Simulation summary

Q: What does HSEsol give for Cs4Be2TeS3 (Pmc21)?
A: The formation energy is -1.18 eV/atom.

Q: What does r2SCAN meta-GGA give for Cr₅KTe₆Se₂ (C2/m, #12)?
A: The volume is 26.1 Å³/atom.

Task: estimate the HSE06 hybrid DFT result for CuLuCaSe₃ (Cmcm, #63).
Answer: formation energy -1.67 eV/atom

Task: estimate the HSE06 hybrid DFT result for LiZrPS (R3m).
Answer: bulk modulus in HSE06 58 GPa, shear modulus in HSE06 32 GPa and Young's modulus in HSE06 82 GPa

Q: What does DFT (PBE) give for BC₈N (R3m, #160)?
A: The theoretical least direct gap is 5.05 eV.

Task: estimate the r2SCAN meta-GGA result for Ra2IBr3 (Pmn21).
Answer: electronic permittivity by r2SCAN 3.56

Task: estimate the r2SCAN meta-GGA result for Co₃Mg₂O₆ (C2/m, #12).
Answer: largest atomic moment 2.38 μB, magnetisation 0.00 T and lead of parallel spins over the best other order -39 meV per magnetic atom

Task: estimate the r2SCAN meta-GGA result for TaBiSrBaO₆ (F4̄3m, #216).
Answer: formation energy -2.70 eV/atom

Task: estimate the r2SCAN meta-GGA result for PbPtCl6 (F-43m).
Answer: magnetic moment 0.00 μB/atom

Task: estimate the r2SCAN+rVV10 result for U₂O₃Cl₄ (C2/m, #12).
Answer: volume 22.7 Å³/atom

Task: estimate the r2SCAN meta-GGA result for CoY₅CsI₈ (P2/m, #10).
Answer: magnetic moment 0.00 μB/atom

Task: estimate the r2SCAN+U+rVV10 result for CrK₃I₃Cl₂ (C2/c, #15).
Answer: density 3.38 g/cm³ and energy above competing phases 116 meV/atom

Q: What does DFT (PBE) give for BiRbCs₂F₆ (Fm3̄m, #225)?
A: The volume is 24.9 Å³/atom.
Measurements on it find a volume of 22.96 Å³/atom (diffraction).

Q: What does HSE06 hybrid DFT give for CaCO₆S (C2, #5)?
A: The volume is 15.5 Å³/atom.

Q: What does r2SCAN+rVV10 give for ZrCrF₆ (I4/mmm, #139)?
A: The largest atomic moment is 3.13 μB, the magnetisation is 0.00 T and the lead of parallel spins over the best other order is -2 meV per magnetic atom.

Task: estimate the r2SCAN meta-GGA result for ZrAg₇F₁₅ (Cm, #8).
Answer: volume 14.3 Å³/atom